Simulation summary

* HgZn3S3Se in P3m1: optB88-vdW volume per atom 22.8 Å^3/atom
* ordered GaP₀.₅As₀.₂₅Sb₀.₂₅ in Amm2, +3% uniaxial strain along [100]: SevenNet-0 (machine-learned potential) volume per atom 23.6 Å^3/atom
* MnSe (manganese selenide) in R3̄m, at 2 GPa: BLYP volume per atom 20.3 Å^3/atom; vs experimental value: MnSe (P63mc) at ambient pressure: volume = 24.70 Å³/atom (diffraction)
* ordered In₀.₂₅Ga₀.₆₂₅Al₀.₁₂₅N in P3m1, -0.8% biaxial strain in the (0001) plane: PBE volume per atom 12.5 Å^3/atom